Benchmark for C14H12Br2N8O4Pd (P-1)

Volume: expt.: 11.47 Å³/atom (293 K, diffraction) | calculated: r2SCAN+rVV10 10.84 Å³/atom